First-principles data

* Li2ZnSnS4 [I-42m], under uniaxial strain of -0.75% in the [100] direction: DFT-r2SCAN volume 21 Å³/atom
* Hg4Se3S [P-43m], -2.4% biaxial strain in the (001) plane: PET-MAD-S 1.6+D3(BJ) (machine-learned potential) volume 28 Å³/atom
* Co3PdSi4 [R3], biaxial ε∥ = -2%, (10-10) plane: GFN1-xTB (tight binding) volume 12 Å³/atom
* CuBiOTe [P4/nmm], biaxial ε∥ = +1%, (100) plane: DFT-PBEsol volume 19 Å³/atom
* cubic Laves phase YRh2: DFT-PBEsol volume 17 Å³/atom [lab value: volume 17.56 Å³/atom (diffraction)]
* AlVGe2 [R3m], under an applied pressure of 10 GPa: PET-MAD-S 1.6 (machine-learned potential) volume 17 Å³/atom
* HfW2Mo3C6 [P3m1]: DFT-PBEsol volume 11 Å³/atom
* Cu3NbSe2S2 [Cmm2], -1% biaxial strain in the (001) plane: MACE-MPA-0 (machine-learned potential) volume 22 Å³/atom
* CaZnPt3O8 [R3m]: MACE-MPA-0 (machine-learned potential) volume 13 Å³/atom
* cubic perovskite lanthanum aluminate, under an applied pressure of 3 GPa: PET-OMAD-S (machine-learned potential) volume 11 Å³/atom [lab value: LaAlO3 (Pm-3m) at ambient pressure: volume 11.08 Å³/atom (diffraction)]
* B6P [R-3m]: DFT-r2SCAN volume 9 Å³/atom
* Ti3Fe6Sn2C [P-3m1]: PET-OMat-S (machine-learned potential) volume 13 Å³/atom
* ordered Cu3Ta0.5Nb0.5Te4 [P-42m], biaxial ε∥ = -0.8%, (110) plane: DFT-PBEsol volume 25 Å³/atom
* Li2SnWO6 [P4/m]: PET-MAD-S 1.6 (machine-learned potential) volume 11 Å³/atom
* CoNi3Si8 [Pm-3m], +0.75% biaxial strain in the (001) plane: MACE-MPA-0 (machine-learned potential) volume 13 Å³/atom
* zinc-blende CuCl [F-43m], +1.5% uniaxial strain along [110]: PET-OMAD-S+D3(BJ) (machine-learned potential) volume 18 Å³/atom [lab value: unstrained CuCl (F-43m): volume 19.90 Å³/atom (diffraction)]
* LiLu2ZnIn2 [P-6m2]: DFT-PBE volume 22 Å³/atom
* NbMo3 [R-3m]: PET-OMAD-S (machine-learned potential) volume 16 Å³/atom
* Ga2AlPAs2 [I-4m2], biaxial ε∥ = +2%, (001) plane: optB88-vdW volume 23 Å³/atom
* Ag2CuO3 [C2/c], +4.5% uniaxial strain along [100]: DFT-PBEsol volume 13 Å³/atom
* HfZrNb2O8 [Cm]: MACE-MPA-0 (machine-learned potential) volume 14 Å³/atom
* SiGe [Imm2]: DFT-PBEsol volume 21 Å³/atom
* Ni6SbSe2 [I4mm]: optB88-vdW volume 14 Å³/atom
* SrZnH4 [P4/mmm]: AM05 volume 11 Å³/atom
* ZnCr2O2Se2 [Cm], antiferromagnetic order between adjacent (010) planes: DFT-PBEsol volume 15 Å³/atom
* Ru2Co2NiSi10 [R3m], -1.5% uniaxial strain along [0001]: DFT-PBE volume 14 Å³/atom
* Hf4Zr2SiGeO16 [P-4m2]: DFT-PBEsol volume 12 Å³/atom
* cubic BAs [F-43m]: DFT-PBEsol volume 14 Å³/atom [lab value: volume 13.63 Å³/atom (diffraction)]
* gallium arsenide, biaxial ε∥ = -1%, (001) plane: DFT-r2SCAN volume 22 Å³/atom [lab value: unstrained GaAs (F-43m): volume 22.59 Å³/atom (diffraction)]
* gallium antimonide: DFT-PBE volume 30 Å³/atom
* SnZnTe2 [P4mm]: rev-vdW-DF2 volume 31 Å³/atom
* ordered ZnSe0.5Te0.5 [Pm], ordered Pm structure with 56% unlike-atom pairs: DFT-PBEsol volume 25 Å³/atom